DFT results

Compound & Space group & Case & Functional & Cell volume per atom [Å³/atom] & lab value \\
\hline
V$_{2}$Ti$_{3}$ZrN$_{6}$ & Pmm2 & (001)-plane biaxial strain: +0.8% & GFN1-xTB (tight binding) & 8.8 & - \\
WMoSe4 & P21/m & -1.2% uniaxial strain along [100] & DFT (LDA) & 20.0 & - \\
PtTiSi$_{2}$ & Pmn2$_{1}$ & - & MACE-MPA-0 (machine-learned potential) & 14.3 & - \\
rorisite (CaFCl) & P4/nmm & - & PET-MAD-S 1.6 (machine-learned potential) & 17.2 & volume 17.23 Å³/atom (diffraction) \\
Au3Ag2Cu2In2 & P3m1 & - & MACE-MPA-0 (machine-learned potential) & 17.5 & - \\
AlAgPdTi & F$\bar{4}$3m & - & DFT (PBE) & 16.0 & - \\
Al$_{4}$AsN$_{3}$ & P$\bar{4}$3m & - & DFT (PBEsol) & 13.0 & - \\
Ga & Cmce & - & SevenNet-l3i5 (machine-learned potential) & 20.4 & volume 19.47 Å³/atom (diffraction) \\
SnS$_{2}$ (tin(IV) sulfide) & Fd$\bar{3}$m & - & PET-OMat-S (machine-learned potential) & 24.2 & - \\
RuTi$_{2}$TaO$_{8}$ & Pmmm & - & DFT (PBEsol) & 10.8 & - \\
ZrAl$_{2}$ZnN$_{4}$ & Pm & pressure: 9 GPa & MACE-MPA-0 (machine-learned potential) & 11.7 & - \\
Sn$_{2}$V$_{3}$O$_{9}$ & Cc & - & PBE+U & 14.8 & - \\
TlNaSe$_{2}$ & I$\bar{4}$m2 & - & r2SCAN+D4 & 25.9 & - \\
Cd$_{2}$SeTe & R3m & - & PET-MAD-S 1.6+D3(BJ) (machine-learned potential) & 31.4 & - \\
La4TeS3O4 & Cm & +1% biaxial strain in the (100) plane & DFT (PBE) & 21.0 & - \\
InRbS$_{2}$ & I$\bar{4}$2d & pressure: 4.5 GPa & DFT (LDA) & 24.6 & InRbS2 (C2/c) at ambient pressure: volume 29.33 Å³/atom (diffraction) \\